Al2FeMn in I-4m2 was studied in MACE-MPA-0 (machine-learned potential), where its enthalpy of formation equals -0.24 eV/atom. Within HSE06, the (110) surface of TiMo3 in Fm-3m (8.8 Å film) is found to have a work function Φ of 4.54 eV. Al substituting for vanadium (Al(V)) in MgO10P2V2 in C2/m (on 1 of 6 sublattice sites) was studied in r2SCAN+rVV10 (remark: doubtful: it includes the strain energy of another functional's geometry), where its substitutional energy equals 0.72 eV. Within r2SCAN, a neutral Ta vacancy in TaAl in P63/mmc (36-atom cell, Ta-rich) is found to have an E_form of 3.57 eV. A film with its surfaces parallel to the (110) planes of Ag3Al7 (around 12 Å thick, {551} surface in the parent cubic setting) was studied in PBEsol, where its work function Φ equals 4.12 eV. Within HSE06, AsCaGaO in P63mc is found to have a hole effective mass mh* harmonically averaged over directions of 0.229 mₑ. Al2Fe3Si3 in P-1 was studied in DD-RSH-CAM, where its calculated maximum gap around the Fermi energy equals 0.963 eV and its calculated gap between the highest occupied and lowest unoccupied levels equals 0.963 eV. Experiment gives it a band gap of 0.18 eV (polycrystal, Arrhenius plot of resistivity). Pd substituting for Sn in Cu3Sn in P63/mmc (1 in 6) was studied in r2SCAN, where its D(E) averaged from about 0.4 eV below to about 0.4 eV above EF equals 0.284 states/eV per atom. Hf3Zr5In2Bi2 in Imm2 was studied in vdW-DF3-opt1, where its calculated band-gap energy equals 0.00 eV. AgBaBiSe3 in P21/m was studied in HSE06, where its enthalpy of formation equals -0.99 eV/atom. Within PBEsol, Al substituting for In (Al(In)) (site 1 of 3) in GaIn3N5Sc in Imm2 (on 1 of 15 sublattice sites) is found to have a calculated maximum gap around the Fermi energy of 0.484 eV and a calculated gap between the highest occupied and lowest unoccupied levels of 0.484 eV. The (101) surface plane of CsCuF3 in P4/mbm (11.7 Å thick film) was studied in r2SCAN, where its CBM depth below vacuum equals 5.11 eV. The (11-20) surface plane of Se4Ta3 in P63/m (10.0 Å thick film) was studied in r2SCAN, where its mean nearest-neighbor separation equals 2.530 angstrom, its vertical distance between the film's topmost and bottommost nuclei equals 10.65 angstrom and its min. internuclear distance equals 2.356 angstrom. Within PBEsol, the (010) surface plane of Au5GaSc6 in Cmmm (21.4 Å thick film) is found to have a work function Φ of 3.80 eV. The (100) surface plane of MoSc2Si2 in P4/mbm (10.0 Å thick film) was studied in r2SCAN+SOC (remark: doubtful: it includes the strain energy of another functional's geometry), where its surface energy γ equals 2.33 J/m^2. The (11-20) surface of BaCaAu2As2 in P-3m1 (4.5 Å film) was studied in r2SCAN (remark: doubtful: it includes the strain energy of another functional's geometry), where its surface energy γ equals 0.81 J/m^2. The (10-10) surface plane of Se5TeZn6 in P31m (12.1 Å thick film) was studied in LDA, where its VBM depth below vacuum equals 5.82 eV. Ca5Sr3 in R-3m was studied in r2SCAN+D3(BJ), where its D(E) averaged from about 0.4 eV below to about 0.4 eV above EF equals 1.089 states/eV per atom. Within r2SCAN+D3(BJ), W2S3Te in Cm is found to have a hole effective mass mh* harmonically averaged over directions of 0.842 mₑ. CN4Y5 in R-3m was studied in PBEsol, where its enthalpy of formation equals -1.46 eV/atom. Within r2SCAN, Sb substituting for P (Sb(P)) in GaO2PS2 in P1 (on 1 of 6 sublattice sites) is found to have a calculated maximum gap around the Fermi energy of 2.508 eV and a calculated gap between the highest occupied and lowest unoccupied levels of 2.508 eV. The (11-20) surface plane of Be2Hf in P6/mmm (5.6 Å thick film) was studied in TM, where its D(E) averaged from about 0.2 eV below to about 0.2 eV above EF equals 0.878 states/eV per atom. Within HSE03, the (100) surface plane of IrTi4Zr in C2/m (4.0 Å thick film) is found to have a D(E) averaged from about 0.2 eV below to about 0.2 eV above EF of 1.194 states/eV per atom. Cl6MgRbRh in P312 was studied in DD-PBE0, where its calculated maximum gap around the Fermi energy equals 5.410 eV and its calculated gap between the highest occupied and lowest unoccupied levels equals 5.410 eV. Within PBEsol, the (110) surface plane of CoCrV2 in P4/mmm (4.1 Å thick film) is found to have a net spin moment of 0.00 Bohr magnetons per atom. Within PBEsol, Ag3Al4AuCu4Mn4 in P-43m is found to have an enthalpy of formation of -0.03 eV/atom. Within BEEF-vdW, MoNb5Sn2 in P-4m2 is found to have a D(E) averaged from about 0.4 eV below to about 0.4 eV above EF of 1.073 states/eV per atom. Within LDA, the (11-20) surface plane of CuGeSr in P63/mmc (4.1 Å thick film) is found to have a work function Φ of 3.11 eV. A neutral Al antisite on the Fe site (Al(Fe)) (site 4 of 4) in AlFe8Nb2Ta in P3m1 (36-atom cell, chemical potentials of the pure elements) was studied in PET-OMat-S (machine-learned potential), where its E_form equals -0.30 eV. Within SevenNet-0+D3(BJ) (machine-learned potential), the (100) surface plane of GeMgSr in Pnma (7.8 Å thick film) is found to have a surface energy γ of 1.00 J/m^2. Within HISS, P substituting for S in Y2S2Se in Immm (1 in 14) is found to have a calculated gap between the highest occupied and lowest unoccupied levels of 1.575 eV, a net spin magnetisation per cell of 1 μB and a highest spin magnetic moment among all atomic sites of 0.579 μB. Within r2SCAN+D3(BJ), an isolated sheet of BiSbSe2Te in P21/m (2 layers thick) is found to have a CBM depth below vacuum of 4.69 eV.